Computed values

Task: estimate the DFT-PBE result for the sodium manganese fluoride NaMnF4 (space group P21/c).
Answer: formation energy -2.6 eV per atom

Task: estimate the DFT-r2SCAN result for the lithium chromium molybdenum sulfide LiCr4MoS8 (space group P2/m).
Answer: formation energy -1.0 eV per atom

Q: What does r2SCAN+rVV10 give for the rubidium scandium oxide RbScO2 (space group R-3m)?
A: The formation energy is -3.0 eV per atom.

Q: What does r2SCAN+U give for Na2NiSiO4 (space group Pc)?
A: The density is 3.25 g/cm³ and the energy above competing phases is 69 meV/atom.

Task: estimate the DFT-r2SCAN result for lithium aluminum disulfide (LiAlS2) (space group I-42d).
Answer: calculated least direct gap 4.03 eV

Task: estimate the DFT-r2SCAN result for lead zinc tungstate (Pb2ZnWO6) (space group Fm-3m).
Answer: electronic permittivity by r2SCAN 6.23

Q: What does DFT-r2SCAN give for Ta2FePtSn2 intermetallic (space group R3m)?
A: The net magnetic moment is 0.0 μB per atom.

Q: What does DFT-r2SCAN give for CaMg2Si2 (space group P4/mmm) (no spin)?
A: The bulk modulus is 59 GPa.

Task: estimate the DFT-PBE result for Y5Ru4C8I2 (space group C2/m).
Answer: formation energy -0.4 eV per atom

Q: What does optB86b-vdW give for 3R-NbS2 (space group R3m)?
A: The volume is 19 Å³ per atom.

Task: estimate the r2SCAN+U+rVV10 result for NaFeCl4 (space group P212121).
Answer: formation energy -1.4 eV per atom

Q: What does a learned potential, which relaxed it where DFT didn't give for the silver vanadium oxide Ag2VO4 (space group Fd-3m)?
A: The volume, as a learned potential alone relaxes it is 12.59 Å³ per atom, the formation energy, as a learned potential alone relaxes it is -1.153 eV per atom and the energy above rivals, as a learned potential alone relaxes it is 126 meV per atom.

Q: What does DFT-PBE give for the yttrium iron germanide YFe4Ge2 (space group Pnnm)?
A: The largest atomic moment is 2.01 μB, the magnetisation is 0.00 T, the size of the spin polarisation at Fermi level is 0.0 % and the lead of parallel spins over the best other order is -18 meV per magnetic atom.
As measured, it has an ordered moment of 0.63 μB (polycrystal, for Fe, 1.5 K, neutron powder diffraction).

Q: What does r2SCAN+U give for ZnMn2(BO3)2 (space group P21212)?
A: The largest atomic moment is 4.24 μB, the magnetisation is 0.00 T and the lead of parallel spins over the best other order is -13.5 meV per magnetic atom.

Task: estimate the DFT-r2SCAN result for the thallium manganese oxide TlMn3O6 (space group Cmcm).
Answer: net magnetic moment 0.0 μB per atom

Task: estimate the DFT-r2SCAN result for ThOF2 (space group P63/m).
Answer: density 7.67 g/cm³ and cohesive energy 6.89 eV/atom
Experiment gives ThOF2 (phase not stated) a density of 9.1 g/cm³.

Q: What does DFT-HSE06 give for Cu3BSe3 (space group R3)?
A: The calculated band gap is 1.0 eV.

Task: estimate the r2SCAN+rVV10 result for Sr2Cr(BO3)2 (space group C2/m) (remark: the magnetic order is undecided).
Answer: net magnetic moment 0.4 μB per atom

Task: estimate the r2SCAN+U result for SrMnSi2O6 (space group C2).
Answer: largest atomic moment 4.21 μB, magnetisation 0.00 T and lead of parallel spins over the best other order -14 meV per magnetic atom

Task: estimate the DFT-r2SCAN result for the calcium titanium rhenium oxide Ca2TiReO6 (space group C2/m).
Answer: net magnetic moment 0.0 μB per atom

Q: What does r2SCAN+rVV10 give for TlSbSe2 (space group P4/mmm)?
A: The formation energy is -0.1 eV per atom.

Task: estimate the DFT-r2SCAN result for the barium calcium ruthenium oxide Ba3CaRu2O9 (space group P-3m1).
Answer: calculated band gap 1.2 eV

Task: estimate the G0W0@r2SCAN (with r2SCAN's spin-orbit coupling added) result for cesium silver bismuth bromide double perovskite.
Answer: calculated least direct gap by G0W0 with spin-orbit coupling 3.01 eV and calculated excess of the least direct gap over the band gap by G0W0 with spin-orbit coupling 0.67 eV

Task: estimate the DFT-PBEsol result for the indium molybdenum fluoride InMoF6 (space group Imma).
Answer: formation energy -2.3 eV per atom

Q: What does DFT-r2SCAN give for the iron vanadium oxide FeV2O6 (space group Pnnm)?
A: The density is 4.69 g/cm³, the energy above competing phases is 49 meV/atom, the cohesive energy is 5.72 eV/atom and the states at Fermi level is 0.38 per eV per atom.

Q: What does DFT-HSE06 give for Ra2PdTeO6 (space group Fm-3m)?
A: The largest atomic moment is 1.34 μB, the magnetisation is 0.00 T and the lead of parallel spins over the best other order is -104 meV per magnetic atom.

Task: estimate the DFT-PBE result for GdPt8 intermetallic (space group R-3m).
Answer: volume 19 Å³ per atom

Task: estimate the r2SCAN+U fit to orders result for the rubidium cobalt oxide RbCoO2 (space group I-42d).
Answer: magnon bandwidth by the fit to orders 150 meV, Curie-Weiss temperature by the fit to orders -1448 K, magnon speed by the fit to orders 47.4 km/s and mean-field Néel temperature by the fit to orders 1160 K

Q: What does DFT-r2SCAN give for the lanthanum zinc silicide LaZnSi (space group P-6m2)?
A: The net magnetic moment is 0.0 μB per atom.

Task: estimate the DFT-r2SCAN result for Li7Zn2Si (space group Imma) (no spin).
Answer: volume 16 Å³ per atom

Q: What does DFT-r2SCAN give for CaBiO2Br (space group I4mm)?
A: The net magnetic moment is 0.0 μB per atom.

Task: estimate the DFT-r2SCAN result for the lanthanum cobalt osmium boride LaCoOsB2 (space group I-4m2).
Answer: formation energy -0.5 eV per atom